Simulation summary

HISS gives YCd2SbO6 (space group R3, no. 146) (in the YCd2BiO6 lattice) a theoretical band gap of 4.30 eV. HSE06 hybrid DFT gives Rb4H3Cl (space group Pm-3m) a theoretical band gap of 3.91 eV. HSE06 hybrid DFT gives AgPS (space group Pnma, no. 62) ((001) plane strained biaxially by +1.2%) a theoretical band gap of 0.83 eV. GW (G0W0@r²SCAN) gives BaCaAg2AsP (space group C2/m, no. 12) a theoretical band gap of 0.33 eV. DD-PBE0 predicts that HfSiO4 (space group I41/amd) has a theoretical band gap of 8.02 eV. Experimentally, HfSiO4 (amorphous) has a band gap of 6.0 eV. vdW-DF3-opt1 gives hexagonal zinc telluride (space group P6_3mc, no. 186) ((10-10) plane strained biaxially by -1.2%) a theoretical band gap of 1.24 eV. When ZnTe (P63mc) is measured, the band gap is 2.3 eV (nanostructure, micro-photoluminescence of single nanowires at room temperature). HSE06 hybrid DFT predicts that CsBaAs (space group P4/nmm, no. 129) (in the CsBaP lattice) has a theoretical band gap of 1.45 eV. HSE06 hybrid DFT gives HfNbCr4 (space group F-43m, no. 216) ((110) plane strained biaxially by +1.5%) a theoretical band gap of 0.00 eV.